{"formula": "Si2Te", "sg": "I4/mmm, no. 139", "xc": "DFT (r2SCAN)", "volume per atom [Å³/atom]": 26.5}
{"formula": "LaMg2Bi2", "sg": "P-3m1, no. 164", "xc": "r²SCAN+rVV10", "volume per atom [Å³/atom]": 30.5}
{"formula": "LiBa4CuO4(CO3)2", "sg": "I-42m, no. 121", "xc": "hybrid DFT (HSE06)", "volume per atom [Å³/atom]": 14.1}
{"formula": "corundum-type Ga2O3", "xc": "DFT (r2SCAN)", "volume per atom [Å³/atom]": 9.7, "measured": "Ga2O3 (C2/m): volume = 10.44 Å³/atom (273 K, diffraction)"}
{"formula": "Sr5Ta4O15", "sg": "P-3m1, no. 164", "xc": "r²SCAN+rVV10", "volume per atom [Å³/atom]": 13.2}
{"formula": "Ba7ScTa16O48", "sg": "Cm, no. 8", "xc": "B3LYP", "volume per atom [Å³/atom]": 15.9}
{"formula": "Mn3CoSi", "sg": "P213, no. 198", "xc": "DFT (r2SCAN)", "volume per atom [Å³/atom]": 12.4}
{"formula": "LiSiF5", "sg": "C2/c", "xc": "r²SCAN+rVV10", "volume per atom [Å³/atom]": 10.4}
{"formula": "SrLa2Al2O7", "sg": "Cmcm, no. 63", "xc": "DFT (r2SCAN)", "volume per atom [Å³/atom]": 11.9}
{"formula": "Sr5LaO6", "sg": "C2/m", "xc": "DFT (r2SCAN)", "volume per atom [Å³/atom]": 17.1}
{"formula": "CaHf15O31", "sg": "P1, no. 1", "xc": "DFT (r2SCAN)", "volume per atom [Å³/atom]": 11.5}
{"formula": "Hg3Tl", "sg": "Pm-3m, no. 221", "xc": "DFT (r2SCAN)", "volume per atom [Å³/atom]": 27.3, "measured": "volume = 24.72 Å³/atom (diffraction)"}
{"formula": "NaSnSbTe3", "sg": "P3m1, no. 156", "xc": "r²SCAN+rVV10", "volume per atom [Å³/atom]": 31.5}
{"formula": "inverse spinel MgGa2O4", "sg": "P4122, no. 91", "xc": "hybrid DFT (HSE06)", "volume per atom [Å³/atom]": 10.1}
{"formula": "MgHgSn2P4", "sg": "I-4, no. 82", "xc": "r²SCAN+rVV10", "volume per atom [Å³/atom]": 24.9}
{"formula": "Rh34AsS30", "sg": "P4/mmm, no. 123", "case": "nonmagnetic calculation", "xc": "DFT (r2SCAN)", "volume per atom [Å³/atom]": 15.3}
{"formula": "Zr4Ir2N", "sg": "Fd-3m", "xc": "DFT (r2SCAN)", "volume per atom [Å³/atom]": 17.1}
{"formula": "GeTe2", "sg": "P-3m1", "xc": "vdW-DF-cx", "volume per atom [Å³/atom]": 27.1}
{"formula": "Y2Mo3O12", "sg": "Pba2, no. 32", "xc": "r²SCAN+U", "volume per atom [Å³/atom]": 16.7, "measured": "volume = 16.54 Å³/atom (293 K, diffraction)"}
{"formula": "Mg3ZrCu8", "sg": "P3m1, no. 156", "xc": "DFT (r2SCAN)", "volume per atom [Å³/atom]": 14.1}
{"formula": "Mg2CdS3", "sg": "Cc, no. 9", "xc": "r²SCAN+rVV10", "volume per atom [Å³/atom]": 23.3}
{"formula": "Li3Ag3Sn", "sg": "P63/m", "xc": "r²SCAN+rVV10", "volume per atom [Å³/atom]": 16.9}
{"formula": "MnTaO4", "sg": "P-1", "xc": "DFT (r2SCAN)", "volume per atom [Å³/atom]": 11.0}
{"formula": "2H-CdI2", "sg": "P-3m1", "xc": "r²SCAN+rVV10", "volume per atom [Å³/atom]": 35.9, "measured": "CdI2 (P3m1): volume = 35.48 Å³/atom (diffraction)"}
{"formula": "Ca2Pd3AuSi4", "sg": "P-4m2, no. 115", "xc": "DFT (r2SCAN)", "volume per atom [Å³/atom]": 17.7}
{"formula": "Y5Mo2O12", "sg": "C2, no. 5", "xc": "r²SCAN+U", "volume per atom [Å³/atom]": 13.2, "measured": "Y5Mo2O12 (C2/m): volume = 13.10 Å³/atom (diffraction)"}
{"formula": "NiPdGa", "sg": "Pnma, no. 62", "xc": "r²SCAN+rVV10", "volume per atom [Å³/atom]": 13.0}
{"formula": "K2HfSe3", "sg": "C2/m, no. 12", "xc": "r²SCAN+rVV10", "volume per atom [Å³/atom]": 27.8}
{"formula": "Ba3Nb4O13", "sg": "C2/c", "xc": "DFT (r2SCAN)", "volume per atom [Å³/atom]": 19.6}
{"formula": "Tl2HgSnTe4", "sg": "I-42m, no. 121", "xc": "r²SCANh", "volume per atom [Å³/atom]": 33.9, "measured": "volume = 31.54 Å³/atom (175 K, diffraction)"}
{"formula": "PbLa4Se3", "sg": "I4/mmm, no. 139", "xc": "r²SCAN+rVV10", "volume per atom [Å³/atom]": 30.2}
{"formula": "Y4AsTe3", "sg": "Cmmm, no. 65", "xc": "DFT (PBEsol)", "volume per atom [Å³/atom]": 27.1}